Computed values

crystal; symmetry; functional; result; lab value
Cd5Cu; Pmmm; r2SCAN; "calculated density 8.802 g/cm3; mean nearest-neighbour (NN) spacing 2.874 angstrom; lattice constant a 2.998 angstrom; unit-cell edge length b 3.356 angstrom; unit-cell edge length c 11.73 angstrom; average distance from the Cd site to its 12 nearest neighbors 3.076 angstrom"; -
HfV5C3N3; P3m1; r2SCAN; "calculated density 7.623 g/cm3; mean nearest-neighbour (NN) spacing 2.062 angstrom; lattice constant a 2.892 angstrom; unit-cell edge length c 15.38 angstrom; average distance from the V site to its 6 nearest neighbors 2.079 angstrom"; -
PdGa2; Fm-3m; r2SCAN; "calculated density 7.868 g/cm3; mean nearest-neighbour (NN) spacing 2.564 angstrom; lattice constant a 5.921 angstrom; average distance from the Ga site to its 4 nearest neighbors 2.564 angstrom"; -
CuPt3Al8; Pm-3m; r2SCAN; "calculated density 7.107 g/cm3; mean nearest-neighbour (NN) spacing 2.525 angstrom; lattice constant a 5.868 angstrom; average distance from the Cu site to its 8 nearest neighbors 2.518 angstrom"; -
Be2TeS; P2/m; HSE06+D3; "calculated density 3.770 g/cm3; mean nearest-neighbour (NN) spacing 2.175 angstrom; lattice constant a 6.324 angstrom; unit-cell edge length b 3.696 angstrom; unit-cell edge length c 6.814 angstrom; conventional unit-cell parameter β 100.7 deg"; -
Ge4S2SeTe; Cm; PBEsol; "calculated density 5.317 g/cm3; mean nearest-neighbour (NN) spacing 2.562 angstrom; lattice constant a 13.53 angstrom; unit-cell edge length b 3.914 angstrom; unit-cell edge length c 6.692 angstrom; conventional unit-cell parameter β 98.34 deg"; -
SrAlGaTe4; I222; r2SCAN; "calculated density 4.892 g/cm3; mean nearest-neighbour (NN) spacing 2.762 angstrom; lattice constant a 6.725 angstrom; unit-cell edge length b 8.348 angstrom; unit-cell edge length c 8.401 angstrom; avg. distance from Al to its 4 NNs 2.634 angstrom"; -
RbKTl2Au4Te4; C2/m; r2SCAN; "calculated density 8.050 g/cm3; mean nearest-neighbour (NN) spacing 3.016 angstrom; lattice constant a 21.27 angstrom; unit-cell edge length b 4.718 angstrom; unit-cell edge length c 8.145 angstrom; conventional unit-cell parameter β 112.4 deg"; -
Hf3Sc3Ru4Ga2; I4/mmm; r2SCAN; "calculated density 9.774 g/cm3; mean nearest-neighbour (NN) spacing 2.778 angstrom; lattice constant a 4.612 angstrom; unit-cell edge length c 19.40 angstrom; avg. distance from Sc to its 14 NNs 3.003 angstrom; avg. distance from Hf to its 14 NNs 3.003 angstrom"; -
Zr2SnS5Se; P3m1; r2SCAN+D3(BJ); "calculated density 4.292 g/cm3; mean nearest-neighbour (NN) spacing 2.579 angstrom; lattice constant a 3.686 angstrom; unit-cell edge length c 17.77 angstrom; average distance from the Zr site to its 6 nearest neighbors 2.592 angstrom"; -
ZnZr3; P6_3/mmc; r2SCAN; "calculated density 6.842 g/cm3; mean nearest-neighbour (NN) spacing 2.986 angstrom; lattice constant a 6.141 angstrom; unit-cell edge length c 5.039 angstrom; average distance from the Zn site to its 12 nearest neighbors 3.059 angstrom"; -
K2ThPbSeS3; Pm; r2SCAN; "calculated density 4.873 g/cm3; mean nearest-neighbour (NN) spacing 2.937 angstrom; lattice constant a 7.458 angstrom; unit-cell edge length b 4.296 angstrom; unit-cell edge length c 7.764 angstrom; conventional unit-cell parameter β 108.4 deg"; -
Mg2ZnCdTi2O8; Imm2; HSE06; "calculated density 4.754 g/cm3; mean nearest-neighbour (NN) spacing 1.971 angstrom; lattice constant a 6.027 angstrom; unit-cell edge length b 6.046 angstrom; unit-cell edge length c 8.631 angstrom; average distance from the Ti site to its 6 nearest neighbors 1.970 angstrom"; -
Hf2V2N3; I4/mmm; r2SCAN; "calculated density 10.43 g/cm3; mean nearest-neighbour (NN) spacing 2.060 angstrom; lattice constant a 4.419 angstrom; unit-cell edge length c 8.167 angstrom; average distance from the V site to its 4 nearest neighbors 2.126 angstrom"; -
PtCuNi2; P4/mmm; r2SCAN; "calculated density 12.93 g/cm3; mean nearest-neighbour (NN) spacing 2.567 angstrom; avg. distance from Ni to its 12 NNs 2.575 angstrom; avg. distance from Cu to its 12 NNs 2.575 angstrom"; -
Cd3Hg2Te5; R3m; r2SCAN; "calculated density 6.465 g/cm3; mean nearest-neighbour (NN) spacing 2.840 angstrom; lattice constant a 4.644 angstrom; unit-cell edge length c 56.78 angstrom; average distance from the Te site to its 4 nearest neighbors 2.842 angstrom"; -
Sr4P3N; Cm; r2SCAN; "calculated density 3.030 g/cm3; mean nearest-neighbour (NN) spacing 2.578 angstrom; lattice constant a 14.31 angstrom; unit-cell edge length b 4.406 angstrom; unit-cell edge length c 8.003 angstrom; conventional unit-cell parameter β 96.34 deg"; -
BiSb; R3m; PBEsol; "calculated density 8.483 g/cm3; mean nearest-neighbour (NN) spacing 3.002 angstrom; avg. distance from Bi to its 6 NNs 3.200 angstrom; avg. distance from Sb to its 6 NNs 3.200 angstrom"; BiSb (R-3m): density = 8.392 g/cm³ (284.15 K, specific gravity of Bi-Sb alloy)
Mg3ZnS4; R3m; PBEsol; "calculated density 2.557 g/cm3; mean nearest-neighbour (NN) spacing 2.394 angstrom; lattice constant a 3.935 angstrom; unit-cell edge length c 38.73 angstrom; average distance from the Mg site to its 4 nearest neighbors 2.430 angstrom"; -
BeHg3Te4; P3m1; r2SCAN; "calculated density 7.224 g/cm3; mean nearest-neighbour (NN) spacing 2.693 angstrom; lattice constant a 4.467 angstrom; unit-cell edge length c 14.91 angstrom; average distance from the Hg site to its 4 nearest neighbors 2.812 angstrom"; -
CdHg3Te4; I-42m; r2SCAN; "calculated density 7.161 g/cm3; mean nearest-neighbour (NN) spacing 2.844 angstrom; lattice constant a 6.572 angstrom; unit-cell edge length c 13.15 angstrom; average distance from the Cd site to its 4 nearest neighbors 2.841 angstrom"; -
LaCuSnS3; P2_1/m; PBEsol; "calculated density 5.071 g/cm3; mean nearest-neighbour (NN) spacing 2.466 angstrom; lattice constant a 4.036 angstrom; unit-cell edge length b 10.78 angstrom; unit-cell edge length c 6.597 angstrom; conventional unit-cell parameter β 107.7 deg"; -
CsOsF6; R-3; HSE06; "calculated density 4.609 g/cm3; mean nearest-neighbour (NN) spacing 2.045 angstrom; lattice constant a 8.123 angstrom; unit-cell edge length c 8.268 angstrom; average distance from the Cs site to its 12 nearest neighbors 3.294 angstrom"; a = 7.85 Å (powder XRD)
LaLu3Te4F4; Imm2; r2SCAN; "calculated density 8.131 g/cm3; mean nearest-neighbour (NN) spacing 2.603 angstrom; lattice constant a 4.101 angstrom; unit-cell edge length b 17.56 angstrom; unit-cell edge length c 7.092 angstrom; average distance from the Te site to its 12 nearest neighbors 3.229 angstrom"; -